How well do first-principles methods describe SiI3 (R-3)?

Volume
- calculated, rev-vdW-DF2: 40.67 Å³/atom
- calculated, vdW-DF2: 43.59 Å³/atom
- calculated, HSE06+D3: 38.9 Å³/atom
- calculated, optPBE-vdW: 43.73 Å³/atom
- calculated, r²SCAN+D3(BJ): 41.73 Å³/atom
- calculated, r²SCAN+rVV10: 40.89 Å³/atom
- calculated, r2SCAN: 45.26 Å³/atom
- calculated, r²SCAN+D4: 42.45 Å³/atom
- calculated, LDA: 36.59 Å³/atom
- calculated, PET-OMat-S+D3(BJ) (machine-learned potential): 40.58 Å³/atom
- calculated, PBEsol+D3: 38.45 Å³/atom
- experiment: 40.90 Å³/atom (173 K, diffraction)

Lattice constant a
- calculated, HSE06+D3: 7.379 Å
- experiment: 7.144 Å (single crystal, 173 K, single-crystal X-ray diffraction)

Lattice constant c
- calculated, HSE06+D3: 23.15 Å
- experiment: 22.213 Å (173 K, diffraction)